Sr2CuWO6 (space group I4/m) by HSE => calculated bandgap energy 3.68 eV
C9H10N2O4 (space group P-1) by r²SCAN+rVV10 => calculated bandgap energy 2.24 eV
NaYPu2S4 (space group P2/m) by HSE => calculated bandgap energy 0.00 eV
RuIr4 (space group I4/m) by r²SCAN => calculated bandgap energy 0.00 eV
Y4RuSe3 (space group Cmmm) by HSE => calculated bandgap energy 0.00 eV
BaCu3Se3 (space group Pm-3n) by HSE => calculated bandgap energy 0.00 eV
CuZnAs (space group P63mc) by HSE => calculated bandgap energy 0.09 eV
In2TiO3 (space group Pnma) by HSE => calculated bandgap energy 1.61 eV
PbMg3Br8 (space group R-3m) by HSE => calculated bandgap energy 4.23 eV
MgV2(PO4)2 (space group C2/c) by r²SCAN+U => calculated bandgap energy 2.11 eV
Ag2PbHgBr6 (space group R3) by HSE => calculated bandgap energy 2.36 eV
PdTeSe (space group P3m1) by r²SCAN+rVV10 => calculated bandgap energy 0.00 eV
Ba2GeBi2 (space group P21/c) by HSE => calculated bandgap energy 0.44 eV
BaCa2ZnO4 (space group Cmcm) by HSE => calculated bandgap energy 4.72 eV
La4FeSb2Se10 (space group Pbcm) by HSE => calculated bandgap energy 1.74 eV
Ag2CuFeF7 (space group C2/c) by HSE => calculated bandgap energy 3.08 eV
C12H10N10Zn (space group P-1) by r²SCAN+rVV10 => calculated bandgap energy 3.41 eV
Ca2Cr2N3 (space group C2/m) by HSE => calculated bandgap energy 0.00 eV
Au2InBi (space group Pmmn) by HSE => calculated bandgap energy 0.00 eV
CdSb2O6 (space group P-31m) by GW (G0W0 from r²SCAN) => calculated bandgap energy 4.05 eV [experimental value: band gap 3.48 eV (powder, diffuse reflectance)]
19H-SiC by GW (G0W0 from r²SCAN) => calculated bandgap energy 3.24 eV [experimental value: SiC (4H): band gap 3.2 eV (approximate value)]
Ag2SiO3 (space group P212121) by HSE => calculated bandgap energy 2.02 eV
Li3BiO3 (space group P-1) by HSE => calculated bandgap energy 3.41 eV
CsNbCl6 (space group C2/c) by HSE => calculated bandgap energy 3.40 eV
BaCuScSe3 (space group Cmcm) by HSE => calculated bandgap energy 1.46 eV
Li3YSc2Te6 (space group C2/m) by HSE => calculated bandgap energy 1.34 eV
Cs2PaSe3 (space group C2/m) by HSE => calculated bandgap energy 2.58 eV
ordered Mg0.5Hg0.5Se (space group C2/m) by r²SCAN+rVV10 => calculated bandgap energy 1.17 eV
ScMgRuCu (space group F-43m) by r²SCAN => calculated bandgap energy 0.00 eV
Fr3IBr2 (space group P-3m1) by HSE => calculated bandgap energy 4.56 eV
Cs2KMg2Br7 (space group I4/mmm) by HSE => calculated bandgap energy 4.50 eV
Mg5I2O12 (space group P1) by r²SCAN => calculated bandgap energy 3.31 eV